| Crystal | Space group | Case | experiment | Theory | Volume per atom [Å3/atom] |
|---|---|---|---|---|---|
| TaTc24Sn4 | I-43m, no. 217 | ISPIN = 1 | - | r2SCAN meta-GGA | 15.2 |
| Ba6Mo5BO23 | P-1, no. 2 | ISPIN = 1 | - | r2SCAN+U | 17.2 |
| Rb2MgSiS4 | Fddd, no. 70 | - | - | HSE06 hybrid DFT | 29.8 |
| MgMn5O6 | P2_1, no. 4 | - | - | r2SCANh | 12.8 |
| RbTiO2 | R-3m | - | - | DFT-LDA | 12.5 |
| Cu2Zn3SiS6 | P31m, no. 157 | - | - | HSE06 hybrid DFT | 19.0 |
| LiUN2 | I41/amd | - | volume = 13.31 Å³/atom (diffraction) | r2SCAN meta-GGA | 13.4 |
| Zr3O2 | P-3m1, no. 164 | - | - | r2SCAN meta-GGA | 14.5 |
| ScTi3Ni3Pt9 | C2/m, no. 12 | - | - | r2SCAN meta-GGA | 14.4 |
| Sc2RuSi2 | P4/mbm | - | - | DFT (PBEsol) | 16.1 |
| La4Ni3Ir | Imm2, no. 44 | - | - | r2SCAN meta-GGA | 23.2 |
| Ba7Ca16HgBr48 | P31m, no. 157 | ISPIN = 1 | - | r2SCAN0 | 36.7 |
| Sr2AlNbO6 | Fm-3m, no. 225 | - | - | HSE06 hybrid DFT | 11.7 |
| Rh3SbTe2 | Cmcm, no. 63 | - | - | r2SCAN+rVV10 | 19.5 |
| ScTiTa2C3N | P4/nmm, no. 129 | - | - | r2SCAN meta-GGA | 10.9 |
| HgTiTeO6 | P312, no. 149 | - | - | r2SCAN meta-GGA | 12.7 |
| AgZnGaS3 | C2221 | - | - | HSE06 hybrid DFT | 21.1 |
| TlTaO4 | P2/c, no. 13 | - | - | HSE06 hybrid DFT | 12.8 |
| Bi3Mg2Br4 | P3, no. 143 | ISPIN = 1 | - | r2SCAN+rVV10 | 31.7 |
| MgPtSi | Pnma | - | - | r2SCAN meta-GGA | 16.0 |
| cubic Zr3N4 | - | - | volume = 10.94 Å³/atom (diffraction) | HSE06 hybrid DFT | 10.9 |
| LuFeCo | Imma | - | - | r2SCAN meta-GGA | 15.2 |
| KSr2PCl2 | P6_3/mmc, no. 194 | - | - | r2SCAN meta-GGA | 30.7 |
| CoMn3MoN5 | P6_3mc, no. 186 | - | - | r2SCAN meta-GGA | 9.2 |